[LDA] MnPS3 in C2/m, #12, 2D form, thickness of 2 layers (remark: not the ground state): max. atomic spin moment m_s = 4.644 μ_B
[PBE] Zr2VWS8, 2D form (remark: not the ground state; doubtful): max. atomic spin moment m_s = 1.123 μ_B
[PBEsol] MnN2O6 in Pa-3, #205: max. atomic spin moment m_s = 4.488 μ_B
[LDA] TiCrCl6 in R3, #146: max. atomic spin moment m_s = 2.859 μ_B
[AM05] spinel Sc2MnSe4: max. atomic spin moment m_s = 4.367 μ_B [measured: ordered moment = 3.57 μB (for Mn, 1.25 K, neutron powder diffraction)]
[HSEsol] CrCl3, 2D form: max. atomic spin moment m_s = 2.986 μ_B
[HSE06] MnPtS4 in P2/m: max. atomic spin moment m_s = 3.517 μ_B
[HSE03] Cs3VCr2F12 in Amm2, #38: max. atomic spin moment m_s = 2.370 μ_B
[PBE] MnCr2S4 in Fd-3m, #227: max. atomic spin moment m_s = 4.192 μ_B [measured: ordered moment = 4.7 μB (powder, for Mn, 4.2 K, neutron diffraction)]
[r2SCAN] Ti3VO8 in Cm: max. atomic spin moment m_s = 0.979 μ_B
[PBEsol+U] rokühnite (H4FeO2Cl2): max. atomic spin moment m_s = 3.794 μ_B
[PBE] ZnV2O6 in C2, #5, neutral antisite Zn on the vanadium sublattice, 36-atom supercell: max. atomic spin moment m_s = 0.735 μ_B
[PBE] SiO2 in C2, #5, N substituting for O (site 3 of 8), 6.25% N doping (remark: doubtful): max. atomic spin moment m_s = 0.543 μ_B
[vdW-DF-C09] Mg2VBr6 in P-31m: max. atomic spin moment m_s = 2.835 μ_B
[r2SCAN] Ga3P2As in I-4m2, neutral P vacancy, 30-atom cell: max. atomic spin moment m_s = 0.061 μ_B
[r2SCAN] Sc2GeSiO7 in Cm, N substituting for O (site 3 of 5), 14.3% N (remark: doubtful): max. atomic spin moment m_s = 0.581 μ_B
[r2SCAN] ScTaO4 in Pc, N substituting for O (site 1 of 4), 12.5% N (remark: doubtful: two programs disagree under PBEsol): max. atomic spin moment m_s = 0.546 μ_B
[WC] TiMoN2 in P3m1, #156 (remark: doubtful): max. atomic spin moment m_s = 0.195 μ_B
[LDA] Cs2NiO2 in I4/mmm, #139: max. atomic spin moment m_s = 1.088 μ_B
[PBEsol] MoSn3O8 in Cmmm, #65, P substituting for O (site 1 of 3), 6.25% P doping (remark: doubtful): max. atomic spin moment m_s = 0.200 μ_B
[rSCAN] ordered CrSiTe2.5S0.5, 2D form: max. atomic spin moment m_s = 3.283 μ_B
[rev-vdW-DF2] MnBi2Se2Te2 in R3m, #160, 2D form, thickness of 2 layers: max. atomic spin moment m_s = 4.197 μ_B
[mBJ] calcite-type FeBO3 in R-3c: max. atomic spin moment m_s = 4.158 μ_B [measured: ordered moment = 4.7 μB (for Fe, 77 K)]
[r2SCAN] Ba2FeTaO6 in P4/mmm, #123: max. atomic spin moment m_s = 3.986 μ_B
[HSE06] MnS in Fm-3m, #225: max. atomic spin moment m_s = 4.143 μ_B [measured: MnS (α, Fm-3m): ordered moment = 5 μB (for Mn, low temperature, neutron diffraction)]
[r2SCAN] CdPtF6 in R-3, #148, In substituting for Cd, substituted fraction x = 1/4: max. atomic spin moment m_s = 0.177 μ_B
[r2SCAN] Sr2ZnMoO6 in I4/m, #87, vanadium substituting for Mo, substituted fraction x = 1/4: max. atomic spin moment m_s = 0.094 μ_B
[PBEsol] CoAgAl2, (110) film, about 8 Å thick (on the ordered crystal's own axes), with Ru for the outermost Al: max. atomic spin moment m_s = 1.615 μ_B
[r2SCAN] ilmenite-type NiTiO3 (remark: not the ground state): max. atomic spin moment m_s = 1.627 μ_B [measured: ordered moment = 2.3 μB (for Ni, neutron diffraction)]
[r2SCAN] 2H-SiC in P63mc, #186, neutral Si vacancy, 36-atom supercell: max. atomic spin moment m_s = 0.366 μ_B
[HSEsol] MnPtSe3S, sheet: max. atomic spin moment m_s = 3.642 μ_B
[PBEsol] ordered HfGe0.5Si0.5O4 in I-4, #82, neutral Hf vacancy (site 2 of 2), 24-atom supercell: max. atomic spin moment m_s = 0.684 μ_B